{"compound": "C15 ZrMo₂", "space_group": "Fd3̄m, #227", "system": "(001) in-plane biaxial strain of -1.2%", "method": "DFT-PBEsol", "resistivity from phonons at 300 K (in the basal plane) [μΩ cm]": 12.89, "resistivity from phonons at 300 K (along c) [μΩ cm]": 12.23, "electron-phonon coupling constant λ": 0.294, "electrons' mean free path at 300 K [nm]": 9.529}
{"compound": "hcp Sc", "space_group": "P6₃/mmc, #194", "system": "-4.5% axial strain along [0001] at fixed cross-section", "measured": "unstrained Sc (P63/mmc): resistivity 70.9 μΩ cm (in the basal plane, 295 K, handbook value); unstrained Sc (α, P63/mmc): resistivity 26.9 μΩ cm (single crystal, along c, 298 K)", "method": "DFT-r2SCAN", "resistivity from phonons at 300 K (in the basal plane) [μΩ cm]": 67.02, "resistivity from phonons at 300 K (along c) [μΩ cm]": 26.36, "electron-phonon coupling constant λ": 0.580, "electrons' mean free path at 300 K [nm]": 2.228}